DFT results

Crystal & Space group & Functional & Result & measured \\
\hline
CsBr3 & Pnma & r2SCAN meta-GGA & shear modulus 3 GPa; Young's modulus 8 GPa & - \\
BaMgCrF7 & P21/c & r2SCAN+U & density 4.46 g/cm³; energy above competing phases 8 meV/atom & - \\
BaNb8O14 & Pbam & HSE06 hybrid DFT & calculated band gap 0.86 eV & - \\
CuAlSeS & I212121 & HSE06 hybrid DFT & calculated least direct gap 2.63 eV & - \\
Hf3Zr2N4 & C2/m & r2SCAN meta-GGA & root-mean-square Fermi velocity 4.38 10⁵ m/s; plasma frequency along a 3.19 eV; plasma frequency along b 3.96 eV; plasma frequency along c 3.36 eV & - \\
KRh2As2 & I4/mmm & r2SCAN+rVV10 & bulk modulus 57 GPa & - \\
Zr2O & P312 & anisotropic Eliashberg theory in r2SCAN & superconducting temperature by anisotropic Eliashberg theory in r2SCAN, with any correction for spin-orbit coupling 4.0 K & - \\
cubic diamond (carbon) & - & r2SCAN meta-GGA & lattice thermal conductivity along a at 300 K by the Boltzmann equation in r2SCAN 2320.69 W/(m K); lattice thermal conductivity along b at 300 K by the Boltzmann equation in r2SCAN 2320.69 W/(m K); lattice thermal conductivity along c at 300 K by the Boltzmann equation in r2SCAN 2320.69 W/(m K); free path beyond which half of the heat is carried at 300 K by the Boltzmann equation in r2SCAN 631.6 nm; mean lattice thermal conductivity with one isotope of each element at 300 K by the Boltzmann equation in r2SCAN 3327.66 W/(m K); share of the heat-carrying phonons' scattering that is by four-phonon collisions at 300 K by the Boltzmann equation in r2SCAN 1.0 % & thermal conductivity = 2200 W/(m K) (300 K), thermal conductivity = 21 W/(cm K) (diamond) \\